| Crystal | Space group | Theory | Result | experiment |
|---|---|---|---|---|
| epsilon-Lu2S3 | - | r2SCANh | calculated energy band gap 3.50 eV | band gap 3.44 eV (295 K, optical absorption edge) |
| TlLuSe2 | R-3m | r2SCAN+rVV10 | density 8.14 g/cm³; decomposition energy (negative if stable) -72 meV/atom; E_coh 4.63 eV/atom | - |
| BaCr2Bi2 | I4/mmm | r2SCAN+rVV10 | density 7.69 g/cm³; decomposition energy (negative if stable) 182 meV/atom; E_coh 3.27 eV/atom; density of states at the Fermi level 0.51 per eV per atom | - |
| Bi2FeSe4 | C2/m | r²SCAN | cell volume per atom 26.5 Å³/atom | - |
| Ba2FeUO6 | Fm-3m | r2SCAN+U | density 7.50 g/cm³; decomposition energy (negative if stable) -40 meV/atom | - |
| SrSiN2 | Pna21 | r²SCAN | E_form -1.32 eV/atom | - |
| Th2N2Te | I4/mmm | r2SCAN+rVV10 | density 9.42 g/cm³; E_coh 7.11 eV/atom | density 9.44 g/cm³ (U2N2Sb type, X-ray density, X-ray diffraction) |
| CrSbO4 | P-42_1m | r2SCAN+U | bulk modulus 218 GPa | - |
| PdRu(SO4)3 | P-1 | r²SCAN | calculated energy band gap 0.41 eV | - |
| YMn8Fe4 | Cm | r²SCAN | largest atom-resolved magnetic moment 3.59 μ_B; magnetization 0.09 T; absolute DOS spin polarization at EF 11 %; ferromagnetic stabilization energy relative to the lowest competing magnetic order -165 meV per magnetic atom | - |
| PtIrF8 | P21 | GGA-PBE | calculated energy band gap 0.13 eV | - |
| LiNi4O5 | I4/m | r²SCAN | E_form -1.30 eV/atom | - |
| Cu2CrF9 | C2/c | r2SCAN+U | density 4.39 g/cm³; decomposition energy (negative if stable) 0 meV/atom | - |
| LuFe4Ge2 | Pnnm | r²SCAN | net magnetization 1.37 μ_B/atom | - |
| TlBrO3 | R3m | r2SCANh | net magnetization 0.00 μ_B/atom | - |
| LiCoTiNbO6 | R3 | r2SCAN+U | E_form -2.67 eV/atom | - |